We ran r2SCAN on InGa3P3Sb [P3m1] (at 1 GPa) and found that its average volume per atom is 23.4 A^3/atom.

When magnesium hafnium arsenide (MgHf3As4) [Pm-3m, no. 221] is calculated with vdW-DF3-opt1, the density of states N(E) averaged over approximately EF ± 0.2 eV is 0.315 states/eV per atom, the Voigt–Reuss–Hill shear modulus is 67.87 GPa, the Young's modulus E in the Hill approximation is 170.6 GPa, the C11 is 281.8 GPa, the C12 is 34.43 GPa and the C44 is 44.36 GPa.

When barium oxide (BaO4) [P2/m, no. 10] is calculated with SCAN+rVV10, the average volume per atom is 15.0 A^3/atom.

When lutetium gallium oxide (LuGaO3) [R-3c, no. 167] is calculated with MACE-MPA-0+D3(BJ) (machine-learned potential) (remark: without LO-TO splitting), the highest optical phonon frequency at Γ is 708 1/cm.

When ScZrRuFe [F-43m] (-2.25% biaxial strain in the (001) plane) is calculated with PET-OMat-S (machine-learned potential), the E_strain is 15.04 meV per atom and the mean in-plane stress σ∥ (positive = tensile) is -6.741 GPa.

We ran r²SCAN+SOC on the Ta-Co-Al compound Ta2CoAl3 [R-3m, no. 166] and found that its density of states N(E) averaged over approximately EF ± 0.2 eV is 0.752 states/eV per atom.

We ran MS2 on Zn6Se5S [P31m, no. 157] and found that its computed band-gap energy is 1.82 eV.

When ordered Ga0.75Al0.25P0.5As0.5 [Cm, no. 8] is calculated with GW (G0W0@HSE06), the computed band-gap energy is 2.16 eV.

When Cd5S3Te2 [R3m] is calculated with HISS+SOC, the computed band-gap energy is 0.66 eV. Experimentally, CdS0.6Te0.4 (alloy) has an optical gap of 1.54 eV (film, direct allowed transition, Tauc plot).

We ran r2SCAN on magnesium hafnium arsenide (MgHfAs2) [C2/m, no. 12] and found that its average volume per atom is 20.5 A^3/atom.

We ran r2SCAN on cesium rubidium gold phosphide (CsRbAuP) [P21/m, no. 11] (remark: doubtful) and found that its total (electronic + ionic) dielectric constant is 13.0.

We ran PBEsol on the Ta-W-Mo compound TaWMo4 [Cmmm, no. 65] (remark: without LO-TO splitting) and found that its highest optical phonon frequency at Γ is 278 1/cm.

We ran DD-RSH-CAM on antiferrodistortive TiSrO3 (shear strain of +3.6% between the [110] and [001] directions) and found that its computed direct gap Eg,dir is 4.351 eV. Experiment gives unstrained TiSrO3 (perovskite, I4/mcm) a band gap of 3.26 eV (single crystal, 3 K, optical absorption).

When AsNS2F6 [C2/m, no. 12] (at p = 1.5 GPa) is calculated with r²SCAN+D3(BJ), the average volume per atom is 14.4 A^3/atom.

We ran PBE0 on Na2PbSnCl6 [R3] (-1% uniaxial strain along [0001]) and found that its computed direct gap Eg,dir is 5.070 eV.

We ran evGW0@r²SCAN on potassium bromide (KBr3) [P-1, no. 2] and found that its computed band-gap energy is 4.19 eV.

We ran PBEsol on strontium cadmium bismuth antimonide (Sr2CdBiSb) [Cmc21, no. 36] and found that its average volume per atom is 33.2 A^3/atom.

We ran PBEsol on yttrium thallium selenide (YTlSe2) [P63/mmc, no. 194] (biaxial ε∥ = -1%, (0001) plane) and found that its E_strain is 1.377 meV per atom and its mean in-plane stress σ∥ (positive = tensile) is -0.805 GPa.

When magnesium gallium lead nitride (MgGa2PbN4) [I-42m, no. 121] is calculated with GLLB-SC, the mh* (harmonic average over directions) is 0.396 mₑ.

We ran HSE06 on δ-Al3Pd2 [P-3m1, no. 164] and found that its density of states N(E) averaged over approximately EF ± 0.2 eV is 0.199 states/eV per atom.

When AgNaBeSiSe4 [I-4, no. 82] (ε_[110] = -2.4%, uniaxial) is calculated with HSE06, the computed band-gap energy is 2.64 eV.

When KBiO2 [C2/c] is calculated with LDA, the computed band-gap energy is 1.65 eV.

We ran PBEsol on the Ni-Cu-Sn compound Ni2CuSn [I4/mmm, no. 139] (biaxial ε∥ = -1%, (001) plane) and found that its average volume per atom is 12.7 A^3/atom. Measurements on unstrained Ni2CuSn (Fm-3m) find a volume of 13.05 Å³/atom (diffraction).

When ZrSi2 [P6222] is calculated with HSE06 (remark: doubtful: it includes the strain energy of another functional's geometry), the energy per atom referenced to the Cmcm structure is 153.6 meV per atom.